Simulation summary

NaBiAsBr (space group R3m) | PBE+D3(BJ) | lattice parameter a: 4.120 Å | c-axis length: 22.62 Å | mass density: 5.793 g/cm3 | average nearest-neighbor distance: 2.825 Å | average interlayer distance d: 7.540 Å
HfZrCN (space group R3m), (11-20) surface plane, 4.9-Å-thick slab | PBEsol | work function: 3.00 eV
ordered In0.5Al0.5P (space group P3m1) | r2SCAN | calculated max. energy gap near E_F: 1.793 eV | calculated E_LUMO − E_HOMO: 1.793 eV [measured: In0.5Al0.5P (zincblende random alloy, F-43m): smallest direct gap = 2.6 eV (film, low-temperature optical absorption)]
MoP2 (space group P63/mmc), substitutional Nb on the Mo site, 1 of 8 replaced | PBE | energy of substitution: -0.20 eV
Al2CO (space group P-6m2), substitutional P on the C site, 1 of 8 replaced | PBE0 | calculated E_LUMO − E_HOMO: 1.354 eV | total spin moment per cell: 1 μB | largest local spin magnetic moment μ_spin: 0.033 μB
ordered Sn0.5Ge0.5Se (space group P21/m), freestanding sheet, 1L nanosheet | rev-vdW-DF2 | heat of formation: -0.22 eV/atom
InGa3S4 (space group P3m1), Sn substituting for Ga (site 1 of 3), 1 in 12 | PBE+D3(BJ) | energy of substitution: 1.65 eV
WO2Cl2 (space group Pmc21) | rev-vdW-DF2 (remark: doubtful) | calculated E_g^dir: 1.908 eV [measured: WO2Cl2 (Cc): band gap = 2.8 eV (UV-vis diffuse reflectance)]
ordered Si1.5Ge0.5C (space group Cc), (010) surface plane, 10.1-Å-thick slab | PBEsol | work function: 4.83 eV
VMoCo2Si2 (space group Pmn21), (100) surface plane, 5.3-Å-thick slab | LDA | DOS within ~0.2 eV of E_F: 1.157 states/eV per atom
Pd3CuSn4 (space group P-3m1), (10-10) surface plane, 3.6-Å-thick slab | optB88-vdW (remark: doubtful) | DOS within ~0.2 eV of E_F: 0.493 states/eV per atom
niccolite (NiAs), (10-10) surface plane, 12.7-Å-thick slab | PBE | average nearest-neighbor distance: 2.410 Å | film thickness (nucleus to nucleus): 11.30 Å | minimum distance between any two atoms: 2.382 Å
FePt4Co2Ni (space group P-4m2) | PBE | net spin moment: 1.05 μB/atom
ordered MoSSe0.5Te0.5 (space group P3m1), neutral Te monovacancy, 24 atoms per supercell | PBE+D3(BJ) | average outward relaxation of the first-neighbor shell around the defect: -0.055 Å | maximum host-atom displacement: 0.086 Å
TiPdSi2 (space group Pmn21), (100) surface plane, 5.9-Å-thick slab | PBE | DOS within ~0.2 eV of E_F: 0.692 states/eV per atom
Al2Cu (space group P-3m1), (0001) surface plane, 18.7-Å-thick slab | PBEsol (remark: doubtful: it includes the strain energy of another functional's geometry) | specific surface energy: 1.37 J m-2
GeSe, substitutional Al on the Ge site in a sheet, doped with 25% aluminum | HSE06 (remark: doubtful: the step to a band edge, which was taken from another method's bands, may not hold here) | calculated E_LUMO − E_HOMO: 0.000 eV
W2MoS5Se (space group Cm), sheet, 1 layer | PBE (remark: doubtful) | E_vac − E_VBM: 5.78 eV
SbNbTe4 (space group P2/m), substitutional Re on the Nb site, 1 of 4 replaced | PBE (remark: doubtful: it includes the strain energy of another functional's geometry) | energy of substitution: 2.09 eV
rock-salt KF, (001) surface plane, 8.1-Å-thick slab | PBEsol | calculated E_g^dir: 5.245 eV [measured: bulk KF (rock-salt, Fm-3m): band gap = 11.0 eV (approximate)]
Ni3Ga2Sb2 (space group C2/m) | MACE-MPA-0 (machine-learned potential) | cell volume per atom: 17.2 A^3/atom
CdO (space group Fm-3m), (110) surface, 8.3 Å film | revPBE | work function: 4.61 eV
ZrSnHf2Si2O12 (space group C2) | PBEsol (remark: doubtful: the cell and its end members may not have kept one structure) | mixing energy relative to SnHfSiO6 and ZrHfSiO6 in the P2 structure: -2.054 meV per atom
ordered Hf0.5Ti0.5Si2 (space group F222) | MACE-MPA-0 (machine-learned potential) (remark: without LO-TO splitting) | highest optical phonon frequency at Γ: 334 cm-1
MoN, (11-20)-oriented film, thickness t ≈ 9 Å | PBEsol | DOS within ~0.2 eV of E_F: 0.632 states/eV per atom
LiGaSe2 (space group I-42d) | HSE06@PBE | calculated max. energy gap near E_F: 3.065 eV | calculated E_LUMO − E_HOMO: 3.065 eV [measured: band gap = 3.3 eV (powder, diffuse reflectance)]
ZrNBr (space group Pmmn), sheet, 2 layers | PBE+D3(BJ) | hole effective mass m_h* harmonically averaged over directions: 0.496 m_0
GaSe (space group P63/mmc), (10-10) surface plane, 13.1-Å-thick slab | PBEsol (remark: doubtful: it includes the strain energy of another functional's geometry) | specific surface energy: 0.43 J m-2
sphalerite-type CdTe | vdW-DF-cx | calculated E_gap: 0.71 eV [measured: band gap = 1.5 eV (sphalerite, at Γ)]
TaWN2 (space group P3m1), (11-20) surface plane, 7.5-Å-thick slab | MACE-MPA-0 (machine-learned potential) | specific surface energy: 1.04 J m-2
Co2NiSi6 (space group P-3m1), Ga substituting for Si (next to 4 Co), 1 in 24 | PBE (remark: doubtful) | energy of substitution: 0.68 eV
Cd3SSeTe (space group Imm2) | PBEsol (remark: doubtful: it includes the strain energy of another functional's geometry) | heat of formation: -0.48 eV/atom